DFT results

Task: estimate the DFT-PBEsol result for CoNiCuAl3 (No. 99).
Answer: V/N 11.9 Å3/atom

Task: estimate the DFT-r2SCAN result for the Ga(Ge) defect (4-fold site) in BaIrGe3 (No. 107) (1/15 substitution).
Answer: average DOS within approximately ±0.4 eV of the Fermi level 0.424 states/eV per atom

Q: What does DFT-HSE06 give for alpha-UO3(10-10) (No. 164) (9.8 Å thick film)?
A: The ionization potential (IP) is 8.26 eV.

Q: What does DFT-r2SCAN give for the (110) surface of ScTi2Fe3 (P4/mmm) (12.5 Å film) (remark: doubtful)?
A: The work function φ is 4.20 eV.

Task: estimate the DFT (LDA) result for In2Al3P3As2 (Cm) (remark: doubtful: it includes the strain energy of another functional's geometry).
Answer: E_f -0.40 eV/atom

Q: What does DFT-HSE06 give for AlIn2B3P3Sb3 (No. 157)?
A: The V/N is 20.8 Å3/atom.

Q: What does PBEsol+DMFT give for Zn substituting for Li (site 2 of 3) in Li3NbO4 (P2/c) (1 in 12)?
A: The maximum long-time d-shell magnetic moment in the paramagnetic phase is 0.847 Bohr magnetons and the maximum instantaneous local moment of a d shell is 1.504 Bohr magnetons.

Q: What does PET-OMat-S (machine-learned potential) give for hcp Y?
A: The V/N is 32.9 Å3/atom.
Measurements on it find a volume of 33.18 Å³/atom (diffraction).